Within HSE06+D3(BJ), C8H12O4 in P-1, No. 2 (under 4 GPa pressure) is found to have a calculated minimum direct energy gap of 4.956 eV and a hole effective mass (harmonic mean over directions) of 1.931 m₀.
Experimentally, SnS2 (P-3m1) has a smallest direct gap of 2.88 eV (optical measurement). SnS2 in P21/c was studied in HSE06+D3, where its calculated minimum direct energy gap equals 3.053 eV.
Within r²SCAN, ScPb2TaO6 in I4/m, No. 87 is found to have a calculated minimum direct energy gap of 2.907 eV.
Be2Zn3S5 in R3m, No. 160 (under 10 GPa pressure) was studied in HSE, where its calculated minimum direct energy gap equals 4.435 eV and its hole effective mass (harmonic mean over directions) equals 0.506 m₀.
Ruddlesden-Popper strontium orthotitanate (under +4.5% shear between [110] and [001]) was studied in DSH, where its calculated minimum direct energy gap equals 4.902 eV.
TiPt2S2Se4 in Cm was studied in HSE06+D3, where its calculated minimum direct energy gap equals 1.186 eV.
Within optB88-vdW, C14H14Cl2N2OHg in P-1, No. 2 is found to have a calculated minimum direct energy gap of 2.087 eV.
Ba6Pt5O15 in R32, No. 155 (constrained to the Ba6Ni5O15 lattice) was studied in HSE12s (remark: doubtful: a missing or small moment may come from starting with too little spin, or none), where its calculated minimum direct energy gap equals 1.444 eV.
Within HSE, Bi12ZrO20 in I23, No. 197 is found to have a calculated minimum direct energy gap of 3.937 eV.
Al8P7As in Fmm2, No. 42 was studied in HSE, where its calculated minimum direct energy gap equals 2.244 eV and its hole effective mass (harmonic mean over directions) equals 0.336 m₀.
Within MN12-SX, BaLaO6I in P312, No. 149 is found to have a calculated minimum direct energy gap of 3.688 eV.
In the lab, unstrained BeTe (F-43m) shows a smallest direct gap of 4.1 eV (298 K). Within GAM, BeTe in F-43m (-1.2% uniaxial strain along [110]) is found to have a calculated minimum direct energy gap of 3.200 eV.
calcium stannate (CaSnO3) in R-3, No. 148 (under +2.25% shear between [0001] and [1-100]) was studied in r²SCAN, where its calculated minimum direct energy gap equals 4.031 eV.
Within MGGAC, Hf2SnSSe5 in P3m1, No. 156 (under biaxial strain of +1% in the (0001) plane) is found to have a calculated minimum direct energy gap of 1.928 eV.
Within DD-RSH-CAM, YGaO3 in P4mm, No. 99 is found to have a calculated minimum direct energy gap of 6.433 eV.
In the lab, CuNbO3 (C2/m) shows a smallest direct gap of 2.09 eV (powder, diffuse reflectance). Within HSE, CuNbO3 in R-3, No. 148 is found to have a calculated minimum direct energy gap of 2.379 eV and a median optical transition energy of 4.056 eV.
Pb7S2Se2Te3 in R-3m was studied in r²SCAN, where its calculated minimum direct energy gap equals 0.825 eV.
Ag2HgSnSe4 in Pmn21, No. 31 ([010] axis strained uniaxially by +2%) was studied in HSE, where its calculated minimum direct energy gap equals 0.458 eV.
Within HSE06+D3, Bi4As2Se3 in P-3m1, No. 164 ([1-100] axis strained uniaxially by +0.75%) is found to have a calculated minimum direct energy gap of 0.730 eV, a strain energy of 0.389 meV/atom and a uniaxial tensile stress (negative in compression) of 0.603 GPa.
Hg3PbTe4 in P-43m was studied in r²SCAN (remark: doubtful: the gap is so narrow that the bands may be crossed or inverted), where its calculated minimum direct energy gap equals 0.794 eV.
Within WC, YMoN3 in Ama2 is found to have a calculated minimum direct energy gap of 1.181 eV.
CaScAgTe3 in Cmcm, No. 63 was studied in HSE, where its calculated minimum direct energy gap equals 1.188 eV.
MgB2GeO6 in R-3, No. 148 was studied in DD-RSH-CAM, where its calculated minimum direct energy gap equals 8.964 eV and its median optical transition energy equals 16.68 eV.
Within r²SCAN+D4, C4H5F3O3 in P-1 (at 1.5 GPa) is found to have a calculated minimum direct energy gap of 5.488 eV.